Computed values

As measured, Pd (Fm-3m) has a longitudinal speed of sound of 4372 m/s (polycrystal, 293 K), a transverse speed of sound of 1900 m/s, or 1.9 km/s (fcc) and a Debye temperature of 274 K (fcc). GFN1-xTB (tight binding) gives Pd a longitudinal wave speed c_L in a polycrystal of 3.793 km s⁻¹, an isotropic aggregate V_S of 0.870 km s⁻¹ and a Debye temperature derived from elastic moduli of 117.9 K.
DFT (PBE) predicts that In2Sn5 (#12) (+2% [100] uniaxial strain) has an a-axis lattice constant of 4.924 Å, a lattice constant b of 4.287 Å, a c-axis lattice parameter of 18.73 Å, a density of 6.926 g/cm³, an average distance from each atom to its closest neighbor of 3.255 Å and a shortest bond length from In to its first coordination sphere of 3.264 Å.
As measured, SiO2 (amorphous) has an electron mass of 0.5 m_e (film, tunnelling effective mass, thermally grown thin oxide, Fowler-Nordheim tunnelling). DFT (PBE) predicts that SiO2 (Pna21) (+1.5% uniaxial strain along [001]) has an electron effective mass m* of 0.55 m_e.
MACE-MPA-0 (machine-learned potential) predicts that SrB6 (#221) (fixed LaB6 cell) has an isotropic shear modulus μ (Hill approximation) of 90.55 GPa, a polycrystalline Young's modulus (Hill) of 228.9 GPa, a single-crystal elastic constant C11 of 366.0 GPa, a single-crystal elastic constant C12 of 59.46 GPa, a single-crystal elastic constant C44 of 62.74 GPa and a ν_H of 0.264.
DFT (LDA) gives Ag (remark: doubtful) a mean density of states in a window of roughly ±0.2 eV centred on E_F of 0.257 states/eV per atom, an average electron speed at the Fermi level of 14.31 10⁵ m/s and a total energy with respect to the P63/mmc structure of -2.27 meV per atom.
vdW-DF2 predicts that HfTi2Ni3Sn3 (#44) (+1.6% [001] uniaxial strain, lateral dimensions fixed) has a calculated bandgap energy of 0.45 eV.
SCAN gives Sc4Mn7Al (#164) (-3% [11-20] uniaxial strain) a calculated bandgap energy of 0.00 eV.
PET-MAD-S 1.6 (machine-learned potential) predicts that TiMoN2 (P-6m2) (+0.5% uniaxial strain along [0001]) has an average volume per atom of 9.9 Å³ per atom.
MACE-MPA-0 (machine-learned potential) gives ScInSnSiO7 (#1) a lowest zone-center optical phonon frequency (negative if imaginary) of 81.30 1/cm.
In the lab, Li2CdSnS4 (Pmn21) shows a = 7.955, b = 6.968, c = 6.489 Å (single crystal, 295 K, single-crystal X-ray diffraction, on the paper's own axes). DFT (r2SCAN) predicts that Li2CdSnS4 (#31) ((010) plane strained biaxially by +1.5%) has an a-axis lattice constant of 8.126 Å, a lattice constant b of 6.874 Å, a c-axis lattice parameter of 6.629 Å, a density of 3.347 g/cm³, an average distance from each atom to its closest neighbor of 2.432 Å and a shortest bond length from Li to its first coordination sphere of 2.431 Å.
As measured, ZnSnP2 (I-42d) has a band gap of 1.66 eV (298 K, direct). DFT (PBE) predicts that chalcopyrite ZnSnP2 (I-42d) has a calculated bandgap energy of 0.71 eV.
DFT (PBE) predicts that CoNi4Si10 (#71) (+2% [001] uniaxial strain) has a longest Ni–neighbour distance in the first coordination sphere of 2.384 Å and a strain averaged over the two transverse directions of -0.627 %.
Experiment gives BaTiO3 (P4mm) a band gap of 3.3 eV (n-type). DFT (PBE) predicts that 6H-BaTiO3 ([0001]–[1-100] shear strain: +4.5%) has a calculated bandgap energy of 1.82 eV.
DFT (LDA) gives HfWV2O8 (#65) (antiferromagnetic order between adjacent (110) planes) (remark: doubtful: it includes the strain energy of another functional's geometry) a ΔE with respect to the FM-initialized state of 3.56 meV per V atom.
DFT (PBEsol) gives CoRhNiAl3 (#156) (fixed IrRhNiAl3 cell) a mean density of states in a window of roughly ±0.2 eV centred on E_F of 0.605 states/eV per atom, a spin polarization around the Fermi energy of -3.15 %, a maximum spin magnetic moment on a single atom of 0.497 Bohr magnetons, a direction-averaged ω_p of 5.106 eV, a basal-plane Drude plasma energy ħω_p of 5.104 eV and a c-axis Drude plasma frequency of 5.108 eV.
DFT (PBE) gives IrNi5Cu2Al8 (#65) (-1.2% [100] uniaxial strain) a mean density of states in a window of roughly ±0.4 eV centred on E_F of 0.361 states/eV per atom.